First-principles data

Ag2SiS3 (Cmc21)
functional: MACE-MPA-0 (machine-learned potential)
V/N: 22 Å³ per atom

HfCuNi (I4mm)
functional: DFT (PBEsol)
V/N: 14 Å³ per atom

BaZnIn2Ge (Imm2)
functional: DFT (PBEsol)
V/N: 25 Å³ per atom

In2Al3As2Sb3 (R3m)
functional: LC-ωPBE
V/N: 28 Å³ per atom

CsH2N (Cm)
functional: DFT (PBEsol)
V/N: 18 Å³ per atom

Cd3PCl3 (Pm)
functional: PET-OMat-S (machine-learned potential)
V/N: 32 Å³ per atom
measured: Cd3PCl3 (P-3m1): volume = 25.71 Å³/atom (diffraction)

Pd2Ni (I4/mmm)
functional: DFT (PBEsol)
V/N: 13 Å³ per atom

MgPb3Sn2Se6 (P3m1)
functional: N12
V/N: 27 Å³ per atom

Ga2In2AsSb3 (R3m)
functional: DFT-LDA
V/N: 29 Å³ per atom

KO8 (I4mm)
functional: HSE06 hybrid DFT
V/N: 16 Å³ per atom

ordered In0.625Ga0.375N (Cm)
functional: r2SCAN meta-GGA
V/N: 14 Å³ per atom

CuIn (P63/mmc)
functional: WC
V/N: 19 Å³ per atom

ordered WS0.5Se1.5 (P-1)
functional: rev-vdW-DF2
V/N: 21 Å³ per atom

SnPtS2TeSe (C2/m), -1.2% uniaxial strain along [010]
functional: r²SCAN+D3(BJ)
V/N: 24 Å³ per atom

Mg2SiO4 (P-3m1)
functional: DFT (PBEsol)
V/N: 10 Å³ per atom
measured: Mg2SiO4 (Pnma): volume = 10.37 Å³/atom (diffraction)

WAlS4 (P21/c)
functional: r2SCAN meta-GGA
V/N: 18 Å³ per atom

LiO2 (P21/c)
functional: PET-MAD-S 1.6 (machine-learned potential)
V/N: 10 Å³ per atom
measured: LiO2 (Fm-3m): volume = 8.59 Å³/atom (diffraction)

MnHfF6 (P-1)
functional: r2SCAN meta-GGA
V/N: 17 Å³ per atom

SrTiN2 (R-3m)
functional: r2SCAN meta-GGA
V/N: 13 Å³ per atom

Au2Cu2InSn (I4mm)
functional: vdW-DF2
V/N: 21 Å³ per atom

KIrS2 (R-3m)
functional: r²SCAN+D3(BJ)-ATM
V/N: 20 Å³ per atom

lead diselenide (PbSe2) (P42/mnm)
functional: PET-OMat-S (machine-learned potential)
V/N: 32 Å³ per atom

diindium pentatelluride (In2Te5) (I4/m)
functional: r2SCAN meta-GGA
V/N: 36 Å³ per atom
measured: In2Te5 (C2/c): volume = 35.19 Å³/atom (diffraction)

Tl6WO12 (R-3)
functional: SCAN+rVV10
V/N: 14 Å³ per atom